Calculations on rhodochrosite (MnCO3) (space group R-3c) with DFT-PBEsol yield a volume per atom of 10.0 Å^3/atom. In the lab, MnCO3 (R-3c) shows a volume of 10.29 Å³/atom (295 K, diffraction). With DFT-PBEsol, we obtain for orthorhombic W3MoSi2 (space group Fmm2) (+2% uniaxial strain along [100]) an electronic DOS in a window of about ±0.2 eV centered on the Fermi energy of 0.631 states/eV per atom, an E_strained − E_unstrained of 5.728 meV/atom and a uniaxial tensile stress (negative in compression) of 6.229 GPa. Calculations on rhombohedral BaLi2Ga (space group R-3m) with PET-OMAD-S (machine-learned potential) yield a volume per atom of 25.8 Å^3/atom. Calculations on trigonal W2MoSiC4 (space group P3m1) (P3m1 order with 10% unlike pairs) with PET-MAD-S 1.6 (machine-learned potential) yield a volume per atom of 12.0 Å^3/atom.